Simulation summary

* Al2PAs (P3m1), at 0.5 GPa: HSE06@PBE calculated VBM–CBM gap 2.3 eV
* C3Si (P-4m2, No. 115), +1% biaxial strain in the (001) plane: HSE06 calculated VBM–CBM gap 2.4 eV
* BiI3, sheet: HSE06@PBE calculated VBM–CBM gap 3.3 eV
* alpha-magnesium antimonide, -2.25% biaxial strain in the (0001) plane, other dimensions held: r2SCAN calculated VBM–CBM gap 0.6 eV; vs measured: unstrained Mg3Sb2 (P-3m1): band gap = 0.82 eV (0 K)
* CdMgS4Zn2 (P3m1, No. 156), -3% uniaxial strain along [0001], other dimensions held: PBE0@PBE calculated VBM–CBM gap 3.5 eV
* hcp silver, +1.5% biaxial strain in the (0001) plane: SCC-DFTB (tight binding) calculated VBM–CBM gap 0.0 eV; vs measured: unstrained Ag (Fm-3m): band gap = 0 eV (a metal, no gap)
* zinc-blende AlAs (F-43m): PBE calculated VBM–CBM gap 1.5 eV; vs measured: band gap = 2.17 eV (298 K)
* CrHf3N7Nb3 (Cm, No. 8), -0.75% biaxial strain in the (010) plane: PBE calculated VBM–CBM gap 0.0 eV
* fluorite zirconia: HSE03 calculated VBM–CBM gap 4.8 eV; vs measured: band gap = 6.1 eV (cubic, direct)
* CO2 (P6222): HSEsol calculated VBM–CBM gap 8.7 eV
* anatase titanium dioxide (I4_1/amd, No. 141): GW (G0W0@PBEsol) calculated VBM–CBM gap 3.6 eV; vs measured: band gap = 3.2 eV (anatase)
* S2Se3Te3Ti4 (P3m1, No. 156): vdW-DF-cx calculated VBM–CBM gap 0.0 eV
* AlC3V4 MAX phase (P6_3/mmc, No. 194), +4.5% biaxial strain in the (0001) plane: PBEsol calculated VBM–CBM gap 0.0 eV
* cubic perovskite cesium lead chloride: HSE06@PBE calculated VBM–CBM gap 2.8 eV
* Cu2GaInS4 (I-4, No. 82): HSEsol calculated VBM–CBM gap 1.6 eV
* tungsten ditelluride, atomically thin sheet, +1.6% uniaxial strain in its plane, at right angles to a shortest lattice vector, other dimensions held: HSE06@PBE calculated VBM–CBM gap 1.6 eV
* O6Si2Ti (C2, No. 5), +1.5% biaxial strain in the (001) plane, other dimensions held: HSEsol calculated VBM–CBM gap 5.8 eV
* AuCu7O4 (P2/m, No. 10): HSEsol calculated VBM–CBM gap 1.8 eV
* hexagonal barium chloride, -3% uniaxial strain along [0001], other dimensions held: PBE0@PBE calculated VBM–CBM gap 6.5 eV
* As4Ga4PSb (Cm, No. 8): HSE06@PBE calculated VBM–CBM gap 0.6 eV
* cubic perovskite barium titanate, +1.6% biaxial strain in the (001) plane, other dimensions held: PBE calculated VBM–CBM gap 1.6 eV; vs measured: unstrained BaTiO3 (Pm-3m): band gap = 3.41 eV (thermal gap from high-temperature equilibrium conductivity (above 600 C), conductivity minimum vs PO2)
* Na2PbSnO4 (P-6m2): r2SCAN calculated VBM–CBM gap 0.0 eV
* Ga2In2SSe3 (P3m1, No. 156): r2SCAN+rVV10 calculated VBM–CBM gap 1.0 eV
* Al5As6In (P3m1, No. 156): LDA calculated VBM–CBM gap 0.9 eV
* ordered GeSe0.25Te0.75 (P4/mmm, No. 123): PBEsol calculated VBM–CBM gap 0.0 eV
* Ga3In3N4Sb2 (Cm, No. 8): PBE calculated VBM–CBM gap 0.0 eV
* CPbSnTi (P3m1, No. 156): vdW-DF-cx calculated VBM–CBM gap 0.0 eV
* AlInNSb (P3m1, No. 156), +3% shear strain between [11-20] and [1-100]: r2SCAN calculated VBM–CBM gap 0.0 eV
* GeHfO8Zr2 (P-4m2, No. 115): HSE06@PBE calculated VBM–CBM gap 2.2 eV
* ordered GeS0.5Te0.5 (Pm, No. 6), +1% biaxial strain in the (001) plane: PBE (remark: doubtful: the gap is so narrow that the bands may be crossed or inverted) calculated VBM–CBM gap 0.1 eV
* ordered Ta0.5Nb0.5P (Imm2, No. 44), -3% biaxial strain in the (010) plane, other dimensions held: HSEsol calculated VBM–CBM gap 0.0 eV
* BaHgPb (C2/m, No. 12): r2SCAN calculated VBM–CBM gap 0.0 eV